Cu2TlSe2 (I4/mmm), +1.5% uniaxial strain along [100] by PBEsol => mean atomic volume 20 Å^3/atom
GeSi2 (I-4m2), -0.5% biaxial strain in the (001) plane by Tersoff (force field) (remark: without LO-TO splitting) => highest-frequency Γ mode without LO–TO splitting 518 cm^-1
SnCdSe2, ultrathin sheet by PBE => calculated E_gap 1.4 eV
cubic GeSiO3 (Pm-3m, #221) by PBEsol => isotropic shear modulus μ (Hill approximation) 141.2 GPa, Young's modulus (Voigt–Reuss–Hill average) 354.2 GPa, elastic stiffness coefficient c11 360.9 GPa, elastic stiffness coefficient c12 179.6 GPa, elastic stiffness coefficient c44 190.2 GPa
L12-ordered Fe3Pt by r²SCAN => max. atomic spin moment ms 3.050 μB [observed: ordered moment = 2.7 μB (for Fe)]
cubic ReFe2Si (Fm-3m, #225), lattice parameters set to MnFe2Si values by PBEsol => total magnetic moment per atom 0.6 μB/atom
tetragonal PdNi9Al2 (P4/mmm, #123) by PBE => total magnetic moment per atom 0.2 μB/atom
rhombohedral NiPd (R-3m, #166) by PET-OMat-S (machine-learned potential) => ΔHf 0.1 eV atom⁻¹
w-boron nitride, [1-100], [11-20] shear strain component = +2.25% by non-SCC DFTB (tight binding) (remark: without LO-TO splitting) => highest-frequency Γ mode without LO–TO splitting 966 cm^-1 [observed: unstrained BN (hexagonal, AA' stacking, P63/mmc): highest zone-centre phonon = 1367 cm⁻¹ (infrared spectroscopy)]
tetragonal Cs4PtNiH4 (P4/mmm, #123) by PBEsol => ρ_calc 5.377 g/cm^3, average distance from each atom to its closest neighbor 2.191 angstrom, lattice constant a 4.329 angstrom, unit-cell parameter c 13.01 angstrom, avg. 1NN shell distance (Cs site) 3.232 angstrom
monoclinic LaY2LuO6 (Cm, #8) by MACE-MPA-0 (machine-learned potential) => mean atomic volume 15 Å^3/atom
orthorhombic ordered Ba0.5Sr0.5PbO3 (Pmma, #51), 67% unlike-species pairs, Pmma ordering by PBEsol => ΔHf -1.8 eV atom⁻¹
hexagonal SiC (silicon carbide) (P6_3/mmc, #194) by PW91 => electronic density of states near the Fermi level (within about 0.2 eV) 0.127 states/eV per atom, ΔE relative to P63mc 830.0 meV per atom
orthorhombic CrCoBr4 (Cmmm, #65), at 6 GPa by r²SCAN => electronic density of states near the Fermi level (within about 0.2 eV) 0.405 states/eV per atom, degree of spin polarisation around EF 100 %, max. atomic spin moment ms 3.130 μB
LiNbO3-type InFeO3 (R3c, #161), ε_biax = +1% in the (11-20) plane by r²SCAN (remark: not the ground state) => lattice constant a 5.332 angstrom, unit-cell parameter c 14.27 angstrom, ρ_calc 6.258 g/cm^3, average distance from each atom to its closest neighbor 1.978 angstrom, shortest O–neighbor distance in the first coordination shell 1.936 angstrom, distance from O to its farthest first-shell neighbor 2.251 angstrom
GeS (R3m) by PBEsol => ρ_calc 4.532 g/cm^3, average distance from each atom to its closest neighbor 2.563 angstrom, lattice constant a 3.759 angstrom, unit-cell parameter c 9.407 angstrom, average distance from the S site to its 6 nearest neighbors 2.682 angstrom [observed: GeS (amorphous): density = 3.31 g/cm³ (red-brown form, specific gravity)]